First-principles data

Within PW91, tetragonal Sr2AlTaO6 (P4/mmm) is found to have a cell volume per atom of 12.4 Å3/atom.
Within optB88-vdW, ScAlO3 (R32) (-2.4% uniaxial strain along [0001]) (remark: doubtful) is found to have a me* of 1.30 m₀.
Within GFN1-xTB (tight binding), trigonal W2S3Se (P3m1) (ε_biax = -0.5% in the (0001) plane) is found to have an E(ε) − E(0) of 0.631 meV atom⁻¹ and a mean in-plane stress σ∥ (positive = tensile) of -1.164 GPa.
monoclinic Si2GeO6 (C2) was studied in SevenNet-0 (machine-learned potential), where its cell volume per atom equals 13.7 Å3/atom.
A two-dimensional crystal of WMoS4 (uniaxial ΔL/L0 = -1% along the in-plane direction orthogonal to a shortest lattice vector) was studied in DFT-r2SCAN, where its me* equals 0.39 m₀.
Within PET-OMAD-S (machine-learned potential), rhombohedral InBGaAl2N5 (R3m) is found to have a lowest optical phonon frequency at Γ (imaginary shown as negative) of 63.83 cm-1.
Within PET-MAD-S 1.6 (machine-learned potential), orthorhombic CdBiO2Cl (Cmcm) is found to have a lowest optical phonon frequency at Γ (imaginary shown as negative) of -55.82 cm-1.
rhombohedral ZnFeC2O6 (R-3) was studied in PET-OMat-S (machine-learned potential), where its bulk modulus equals 108 GPa.
Na2MoO4 (Fd-3m) (+1% uniaxial strain along [001]) was studied in LAK, where its cell volume per atom equals 13.2 Å3/atom. As measured, unstrained Na2MoO4 (Fd-3m) has a volume of 13.50 Å³/atom (298 K, diffraction).
Within DFT-PBEsol, rhombohedral AgMn4O8 (R-3m) (+0.8% uniaxial deformation along [11-20]) is found to have a maximum spin magnetic moment on a single atom of 2.615 μ_B, an E(ε) − E(0) of 0.481 meV atom⁻¹ and a tension-positive uniaxial stress of 1.796 GPa.
Within DFT-r2SCAN, orthorhombic HfZr3Ti2N6 (Amm2) (ε_biax = -1.5% in the (001) plane) is found to have a cell volume per atom of 11.0 Å3/atom.
Within rSCAN, ZrTaWSi6 (P2) is found to have a DOS near EF (about ±0.2 eV) of 0.286 states/eV per atom.
Within DFT-PBE, rhombohedral CaNi4O8 (R-3m) (ε_biax = -3.6% in the (0001) plane) is found to have a calculated band gap of 0.00 eV.
Re (P63/mmc) (+3% uniaxial strain along [0001]) was studied in EAM (force field), where its E(ε) − E(0) equals 23.30 meV atom⁻¹ and its tension-positive uniaxial stress equals 17.01 GPa.
Within DFT (LDA), rhombohedral Bi2Te3 (R-3m) is found to have a cell volume per atom of 32.9 Å3/atom. Measurements on it find a volume of 33.95 Å³/atom (diffraction).
Within DFT-r2SCAN, rhombohedral Au3Zn2 (R-3m) (remark: doubtful) is found to have a DOS near EF (about ±0.2 eV) of 0.275 states/eV per atom.